Calculated properties

Compound; Symmetry; Case; observed; Theory; Remark; Result
Hg2Se3TeZn2; P-4m2; neutral selenium-on-tellurium antisite defect (Se_Te), 32-atom supercell; -; r²SCAN; -; calculated E_LUMO − E_HOMO 0.061 eV
V2AgO6; P-1; -; -; r2SCAN0; -; "calculated E_LUMO − E_HOMO 3.030 eV; largest on-site spin moment 0.590 Bohr magnetons"
2H-MoSe2; -; molybdenum-site rhodium (Rh_Mo), 1/8 substitution; -; TASK; -; calculated E_LUMO − E_HOMO 0.000 eV
Hf4S3Se7Sn; P3m1; selenium-site phosphorus (P_Se) (site 1 of 7), x_P = 14.3%; -; DD-RSH-CAM; -; calculated E_LUMO − E_HOMO 0.000 eV
tetradymite-type Sb2SeTe2; -; -; band gap 0.34 eV (296 K, optical transmission); r2SCAN+rVV10; -; "calculated E_LUMO − E_HOMO 0.200 eV; calculated maximum gap around the Fermi energy 0.200 eV"
Cd6Hg4SbSe11Zn2; Cm; -; -; r2SCAN+D3(BJ); doubtful: the moment doesn't fit the electron count, so bands are partly filled on this k-mesh; calculated E_LUMO − E_HOMO 0.000 eV
Al4As5In4Sb3; Cm; aluminum-site silicon (Si_Al) (site 1 of 4), x_Si = 25%; -; OFR2; -; calculated E_LUMO − E_HOMO 0.000 eV
ordered Cd0.2Hg0.8Te; I-4; tellurium-site antimony (Sb_Te) (next to 4 Hg), 1/15 substitution; -; MS-PBEl; -; calculated E_LUMO − E_HOMO 0.000 eV
As4In7Sb3; R3; arsenic-site silicon (Si_As) (site 2 of 2), 1/8 substitution; -; DFT-LDA; -; calculated E_LUMO − E_HOMO 0.000 eV
C6Cs2FeN6Ni; Fm-3m; neutral nitrogen-on-carbon antisite defect (N_C), 32-atom supercell; -; HSE; -; "calculated E_LUMO − E_HOMO 2.855 eV; net spin magnetisation per cell 3 Bohr magnetons; largest on-site spin moment 1.727 Bohr magnetons"
C40 CrSi2; -; silicon-site niobium (Nb_Si), 1/18 substitution; -; GGA-PBEsol; -; calculated E_LUMO − E_HOMO 0.000 eV
Th3N4; R-3m; neutral Th vacancy (6-fold site), 28-atom cell; -; HSE; -; calculated E_LUMO − E_HOMO 0.000 eV
Ba2Ga4PSe7; C222; short dopant–dopant distance; -; HISS; -; "calculated E_LUMO − E_HOMO 1.120 eV; net spin magnetisation per cell 2 Bohr magnetons; largest on-site spin moment 0.470 Bohr magnetons"
InN (indium nitride); F-43m; nitrogen-site fluorine (F_N), 1/16 substitution; -; r²SCAN; -; calculated E_LUMO − E_HOMO 0.000 eV
AsIn3Sb2; P3m1; neutral antimony-site vacancy (V_Sb) (site 1 of 4), 36-atom supercell; -; HSE; -; calculated E_LUMO − E_HOMO 0.000 eV
rock-salt SnSe; Fm-3m; neutral Sn-on-Se antisite, 32-atom cell; -; PBE0; doubtful; "calculated E_LUMO − E_HOMO 0.000 eV; net spin magnetisation per cell 0.244 Bohr magnetons; largest on-site spin moment 0.008 Bohr magnetons"
N31OPd16; R3; -; -; HSE; -; calculated E_LUMO − E_HOMO 0.000 eV
Hg3STe2; I-4m2; -; -; rMS-RPBEl; -; calculated E_LUMO − E_HOMO 0.000 eV
ordered Ge0.5Si0.5O2; Cmmm; oxygen-site arsenic (As_O) (next to 2 Ge and 1 Si), 1/32 substitution; -; DFT-LDA; -; calculated E_LUMO − E_HOMO 0.440 eV
In3Ga3As2Sb4; P3m1; Al substituting for In (site 1 of 3), 1 in 9; -; HSE; -; calculated E_LUMO − E_HOMO 0.088 eV
In4Ga2As5Sb; P2; neutral As vacancy (site 2 of 3), 24-atom cell; -; HSE; -; calculated E_LUMO − E_HOMO 0.000 eV
Ba3Hf2O7 (barium hafnium oxide); I4/mmm; hafnium-site vanadium, 1/4 substitution; -; RS-DDH; -; "calculated E_LUMO − E_HOMO 3.409 eV; largest on-site spin moment 0.980 Bohr magnetons"
PbSeSnTe; P2/m; tellurium-site sulfur (S_Te) (next to 2 Pb and 4 Sn), x_S = 25%; -; GGA-PBEsol; -; calculated E_LUMO − E_HOMO 0.000 eV
AsGa4NP2; P-4m2; arsenic-site silicon (Si_As), 1/4 substitution; -; r²SCAN; -; "calculated E_LUMO − E_HOMO 0.000 eV; calculated maximum gap around the Fermi energy 0.258 eV"